Crystal  Symmetry  System  Theory  Remark  Result  measured
Ti₂HfO₆  C2  -  PBEsol  without LO-TO splitting  highest-frequency Γ mode without LO–TO splitting 973 cm⁻¹  -
WSSe  -  atomically thin sheet, +2.4% biaxial strain in its plane  PET-OMAD-S (machine-learned potential)  -  lowest zone-center optical phonon frequency (negative if imaginary) 193.7 cm⁻¹  -
ZnGeN₂  P2₁/c  +2% uniaxial strain along [100], other dimensions held  PET-MAD-S 1.6 (machine-learned potential)  -  strain energy 3.503 meV atom⁻¹; σ_uniaxial (tensile > 0) 4.671 GPa  -
InScO₃  R32  -  PBEsol  -  formation energy from the elements -2.62 eV per atom  -
BiSbS3  -  sheet  PBE0@PBE  -  computed energy band gap 1.80 eV  -
Cu₃Co  Pmmm  +1% biaxial strain in the (001) plane  PBEsol  -  longest Cu–neighbour distance in the first coordination sphere 2.538 Å; strain perpendicular to the (001) plane -0.741 %  -
ordered W₀.₅Mo₀.₅O₃  P4cc  -2.25% biaxial strain in the (001) plane, other dimensions held  PBE0@PBE  -  computed smallest valence-to-conduction band gap at the same k-point 3.236 eV  -
TaW₃Si₅  Cm  -  LDA  -  atomic volume 14.2 Å^3/atom  -
TiSiO₄  C2  -1% biaxial strain in the (001) plane  MS2  doubtful  CBM effective mass 5.33 m_0  -
cubic InP  F4̄3m  -  GFN1-xTB (tight binding)  without LO-TO splitting  highest-frequency Γ mode without LO–TO splitting 333 cm⁻¹  highest zone-centre phonon 305 cm⁻¹ (zinc blende, single crystal, 300 K, Raman scattering)
ordered Sn₀.₁₂₅Ge₀.₈₇₅  R3  +3.6% biaxial strain in the (0001) plane  PET-MAD-S 1.6 (machine-learned potential)  -  strain energy 15.79 meV atom⁻¹; average in-plane stress (σxx + σyy)/2 (tensile > 0) 3.235 GPa  -
SnPdCu₂  Fm3̄m  -  rSCAN  -  D(E) averaged from about 0.2 eV below to about 0.2 eV above EF 0.309 states/eV per atom; mean Fermi velocity ⟨vF⟩ 10.45 10⁵ m/s  -
HgCuH2O2  P-4m2  -  PBE  -  computed energy band gap 0.00 eV  -
GeSn2N4  I-42d  at 16 GPa  HSE06@PBE  -  computed smallest valence-to-conduction band gap at the same k-point 2.571 eV  -
SnSi3O8  Immm  -3% biaxial strain in the (010) plane  r2SCAN+D3(BJ)-ATM  -  strain energy 36.99 meV atom⁻¹; average in-plane stress (σxx + σyy)/2 (tensile > 0) -23.80 GPa  -
TiO₂  I4₁/amd  on the lattice of HfO2  PBE  -  harmonic mean of the directional hole effective masses 1.119 m_0  unstrained TiO2 (anatase, I41/amd): hole mass 0.8 m_e (298 K)